Calculated properties

At the HISS+SOC level, monoclinic Y2ScGaN4(010) surface (#12) (8.1 Å thick film) shows a calculated band gap of 2.28 eV. At the HISS level, monoclinic CdSn5Se6 (#12) shows a calculated band gap of 0.46 eV. According to GAM, orthorhombic CuAgCr2Sn2Se8 (#44) has a calculated band gap of 0.00 eV. According to DFT-HSE06, tetragonal Ta3Ru2Al(110) surface (#123) (8.4 Å thick film) has a calculated band gap of 0.00 eV. According to mBJ, MgZnW2N4 (Imm2) has a calculated band gap of 1.07 eV. At the HSE12s level, orthorhombic RbBaBr3 (#59) shows a calculated band gap of 5.34 eV. At the DD-PBE0 level, cubic Rb3BiS4 (#217) shows a calculated band gap of 3.35 eV. At the DFT-HSE06 level, monoclinic SrTcO3(100) surface (#12) (12.2 Å thick film) shows a calculated band gap of 1.67 eV. According to HSE06+D3(BJ), a sheet of WSSe (Pm) (4 layers) has a calculated band gap of 1.56 eV. Measurements on WSSe (P3m1) find an optical gap of 1.84 eV (film, 1 layer, photoluminescence band centre). According to HISS, monoclinic strontium orthosilicate(100) surface (#11) (10.4 Å thick film) has a calculated band gap of 5.39 eV. According to DFT-HSE06, monoclinic SbVO4(001) surface (#14) (5.2 Å thick film) (remark: not the ground state) has a calculated band gap of 2.47 eV. According to r²SCAN+D3(BJ), tetragonal TiV (#129) has a calculated band gap of 0.00 eV.